First-principles data

r²SCAN+rVV10 run on monoclinic RuPdBr6 in No. 12 finished: atomic volume = 27.2 Å³/atom
r²SCAN run on RhZn15 in P-6m2 finished: atomic volume = 13.9 Å³/atom
r²SCAN run on Mg2Pt in Pnma finished: atomic volume = 18.1 Å³/atom
r²SCAN+rVV10 run on orthorhombic Nd(HSeO3)(SeO3)·2H2O in No. 19 finished: atomic volume = 11.7 Å³/atom; vs expt.: NdH5Se2O8 (P21/c): volume = 12.20 Å³/atom (293 K, diffraction)